r2SCAN+U+rVV10 run on copper manganese chloride CuMnCl3 [No. 62] finished: calculated E_gap = 1.9 eV
r2SCAN run on strontium magnesium fluoride SrMgF4 [No. 4], (1 0 0) face finished: E_vac − E_VBM = 8.3 eV
r2SCAN run on awaruite (FeNi3) finished: largest local moment = 3.19 μB, μ0M = 1.43 T, abs((N_↑ − N_↓)/(N_↑ + N_↓)) at EF = 57 %, ferromagnetic stabilization energy relative to the lowest competing magnetic order = 112 meV per magnetic atom [measured: ordered moment = 2.97 μB (for Fe, neutron diffraction), saturation magnetisation = 1.265 T (300 K)]
r2SCAN run on SrGeO3 [No. 19] finished: net magnetic moment μ = 0.0 μB per atom